Computed values

LaAgCdSb2 (No. 156), +1.5% shear strain between [11-20] and [1-100] by SevenNet-0 (machine-learned potential) -> E(ε) − E(0) 0.311 meV/atom, τ 0.232 GPa
CsLi5Bi2 (P3m1) by HSE06 hybrid DFT -> lowest zone-center optical phonon frequency (negative if imaginary) 23.35 1/cm
Ta2ZnC (No. 160) by PET-OMat-S (machine-learned potential) -> Voigt–Reuss–Hill shear modulus 91.91 GPa, Hill Young's modulus EH 231.7 GPa, single-crystal elastic constant C11 318.4 GPa, single-crystal elastic constant C12 121.3 GPa, single-crystal elastic constant C13 87.96 GPa, single-crystal elastic constant C33 241.1 GPa
Ti4InC2P (No. 187) by BLYP -> ΔHf -0.85 eV per atom
ordered Mg0.2Zn0.8Se0.2Te0.8 (No. 44), +2.4% uniaxial strain along [001] by DFT (PBEsol) -> E(ε) − E(0) 1.973 meV/atom, σ_uniaxial (tensile > 0) 0.978 GPa
Au2AgNiIn2 (No. 115) by r2SCAN+rVV10 -> calculated energy band gap 0.00 eV
Cd3Hg3Se2Te4 (No. 8) by PET-MAD-S 1.6 (machine-learned potential) -> incompressibility 41 GPa
gallium(III) arsenate (GaAsO4) (No. 65) by SevenNet-0 (machine-learned potential) -> cell volume per atom 10.1 Å³ per atom; vs measured: GaAsO4 (P3121): volume 13.63 Å³/atom (293 K, diffraction)
Ti2RhSi2 (No. 127) by r2SCAN meta-GGA (remark: doubtful) -> electron-phonon resistivity at 300 K 80.9 micro-ohm cm
SnSTe (No. 12) by rev-vdW-DF2 -> density of states within about 0.2 eV of the Fermi energy 0.269 states/eV per atom
Mn2PtGe (No. 123), -3.6% uniaxial strain along [100] by WC -> magnetization M 1.55 μB per atom
YTl2BiS4 (No. 10) by r2SCAN meta-GGA -> electron band mass 0.25 m_e
Mg4AlNbO8 (No. 216) by r2SCAN meta-GGA -> lowest zone-center optical phonon frequency (negative if imaginary) 172.8 1/cm, average κL at 300 K 15.09 W/mK, isotopically pure lattice thermal conductivity κ_pure at 300 K, averaged over x, y and z 15.30 W/mK
ReWSe2Te2 (P3m1) by DFT-LDA -> magnetization M 0.00 μB per atom
Cs3Ag2Cl2Br3 (No. 139) by DFT (PBEsol) -> cell volume per atom 35.5 Å³ per atom
Sr2OIBr (No. 46) by WC -> electron band mass 0.31 m_e
Ag3BiSe4 (No. 215) by HSE06 hybrid DFT -> ΔHf -0.11 eV per atom
TiMo2Ru3 (P4/mmm) by DFT (PBEsol) -> lowest zone-center optical phonon frequency (negative if imaginary) 87.09 1/cm
RbCdBiI6 (P312), at 3 GPa by DFT (PBEsol) -> cell volume per atom 38.6 Å³ per atom
MoCu2Ag (No. 123), on the lattice of MoPt2Ag by optB88-vdW -> calculated energy band gap 0.00 eV
Hf2GeN (No. 194), on the lattice of Ti2GeN by DFT-LDA -> density of states within about 0.2 eV of the Fermi energy 0.296 states/eV per atom
Si2SeS2 (Cc) by N12 -> hole eff. mass (directional harmonic avg.) 1.256 m_e
SrMgIn3 (No. 119) by rSCAN -> density of states within about 0.2 eV of the Fermi energy 0.246 states/eV per atom
TaGaSeCl4 (No. 5), -3% uniaxial strain along [100] by rVV10 (remark: without LO-TO splitting) -> highest-frequency Γ mode without LO–TO splitting 347 1/cm
YV2Ga2 (No. 139) by r2SCAN+SOC -> cell volume per atom 17.5 Å³ per atom
La2ZnSi (No. 225) by r2SCAN meta-GGA -> calculated energy band gap 0.00 eV
Ba2RuTaO6 (No. 225) by DFT (PBEsol) -> magnetization M 0.10 μB per atom
TiRh2Ga (No. 123) by DFT (PBEsol) -> incompressibility 212 GPa
TaRuN2 (No. 51) by MACE-MPA-0 (machine-learned potential) -> incompressibility 306 GPa
Mn3Pb (No. 194) by PBEsol+SOC -> magnetization M 2.72 μB per atom
ordered Sn0.5Ge0.5MoO4 (No. 44) by TASK (remark: not the ground state) -> density of states within about 0.4 eV of the Fermi energy 0.154 states/eV per atom, DOS spin polarization near EF 100 %, largest on-site spin moment 1.964 μB
CoNi8 (I4/mmm) by DFT-LDA -> density of states within about 0.2 eV of the Fermi energy 1.452 states/eV per atom, DOS spin polarization near EF -76.64 %, largest on-site spin moment 1.703 μB